Simulation summary

Formula	Symmetry	Case	expt.	Functional	Result
TiTa2W5	I4/mmm, No. 139	-	-	DFT-r2SCAN	length of lattice vector a 6.382 Å; cell length c 6.398 Å; mass per unit volume 16.94 g/cc; average nearest-neighbour interatomic distance 2.766 Å
Ag2AlAsS4	P1, No. 1	-	-	DFT-PBEsol	length of lattice vector a 5.024 Å; lattice parameter b 5.965 Å; cell length c 6.431 Å; mass per unit volume 4.428 g/cc; average nearest-neighbour interatomic distance 2.324 Å; min. S–1NN distance 2.201 Å
orthorhombic lanthanum scandium oxide	Pnma, No. 62	+0.8% biaxial strain in the (001) plane	LaScO3 (Pnma): a = 5.794, b = 8.095, c = 5.678 Å (295 K, on the paper's own axes); unstrained LaScO3 (perovskite, Pnma): density = 5.786 g/cm³ (from unit-cell volume)	DFT-r2SCAN	length of lattice vector a 5.842 Å; lattice parameter b 8.162 Å; cell length c 5.641 Å; mass per unit volume 5.726 g/cc; average nearest-neighbour interatomic distance 2.161 Å; min. Sc–1NN distance 2.099 Å
Sr2Ca	I4/mmm, No. 139	-	-	DFT-PBEsol	length of lattice vector a 4.103 Å; cell length c 17.09 Å; mass per unit volume 2.486 g/cc; average nearest-neighbour interatomic distance 4.002 Å
HfZr2TaN4	P2/m, No. 10	-	-	DFT-r2SCAN	length of lattice vector a 5.529 Å; lattice parameter b 3.196 Å; cell length c 5.539 Å; mass per unit volume 10.76 g/cc; average nearest-neighbour interatomic distance 2.238 Å; cell angle beta (conventional cell) 109.4 degrees
BiSb3S4Te2	Cm	-1% uniaxial strain along [010]	-	r2SCAN+D3(BJ)	length of lattice vector a 19.35 Å; lattice parameter b 4.010 Å; cell length c 7.116 Å; mass per unit volume 5.799 g/cc; average nearest-neighbour interatomic distance 2.752 Å; min. Bi–1NN distance 2.799 Å
NbAu2	P6/mmm, No. 191	at 4 GPa	NbAu2 (P6/mmm) at ambient pressure: a = 4.63, c = 2.73 Å (diffraction)	DFT-r2SCAN	length of lattice vector a 4.631 Å; cell length c 2.726 Å; mass per unit volume 15.96 g/cc; average nearest-neighbour interatomic distance 2.691 Å; min. Nb–1NN distance 2.726 Å; largest Nb–ligand distance in the first coordination shell 3.001 Å
Ti4S2Se5Te	P3m1, No. 156	-	-	r2SCAN+rVV10	length of lattice vector a 3.532 Å; cell length c 24.43 Å; mass per unit volume 4.897 g/cc; average nearest-neighbour interatomic distance 2.523 Å
Ba2HfS4	I4/mmm, No. 139	-	a = 4.834, c = 15.842 Å (powder X-ray diffraction)	DFT-HSE06	length of lattice vector a 4.932 Å; cell length c 15.72 Å; mass per unit volume 5.051 g/cc; average nearest-neighbour interatomic distance 2.664 Å
Mg2AgInSe4	Cm, No. 8	-	-	DFT-HSE06	length of lattice vector a 15.55 Å; lattice parameter b 4.261 Å; cell length c 7.418 Å; mass per unit volume 4.466 g/cc; average nearest-neighbour interatomic distance 2.569 Å; cell angle beta (conventional cell) 117.4 degrees
Mg2Zn3SSe4	R3m, No. 160	-	-	DFT-HSE06	length of lattice vector a 4.053 Å; cell length c 50.01 Å; mass per unit volume 4.150 g/cc; average nearest-neighbour interatomic distance 2.460 Å; min. Zn–1NN distance 2.349 Å; largest Zn–ligand distance in the first coordination shell 2.482 Å
2H-copper aluminum dioxide	P63/mmc, No. 194	+2% biaxial strain in the (11-20) plane	unstrained CuAlO2 (P63/mmc): a = 2.863, c = 11.314 Å; unstrained CuAlO2 (rhombohedral, R-3m): density = 5.104 g/cm³ (X-ray)	DFT-r2SCAN	length of lattice vector a 2.879 Å; cell length c 11.54 Å; mass per unit volume 4.987 g/cc; average nearest-neighbour interatomic distance 1.906 Å; min. Cu–1NN distance 1.905 Å; largest Cu–ligand distance in the first coordination shell 1.905 Å
CaIn2PbBr6	R3	+1.5% uniaxial strain along [0001]	-	DFT-r2SCAN	length of lattice vector a 7.993 Å; cell length c 20.15 Å; mass per unit volume 4.273 g/cc; average nearest-neighbour interatomic distance 2.988 Å; min. Pb–1NN distance 3.010 Å; largest Pb–ligand distance in the first coordination shell 3.046 Å
Fe5SiAs	P4/mmm, No. 123	-3% biaxial strain in the (001) plane	-	DFT-PBEsol	length of lattice vector a 3.593 Å; cell length c 6.441 Å; mass per unit volume 7.635 g/cc; average nearest-neighbour interatomic distance 2.397 Å; min. Si–1NN distance 2.450 Å; largest Si–ligand distance in the first coordination shell 2.540 Å
In2Ga5Sb7	I-4m2, No. 119	-	-	DFT-r2SCAN	length of lattice vector a 4.429 Å; cell length c 43.69 Å; mass per unit volume 5.543 g/cc; average nearest-neighbour interatomic distance 2.691 Å
BaSb	P-62m, No. 189	-	-	DFT-r2SCAN	length of lattice vector a 9.322 Å; cell length c 6.974 Å; mass per unit volume 4.918 g/cc; average nearest-neighbour interatomic distance 3.231 Å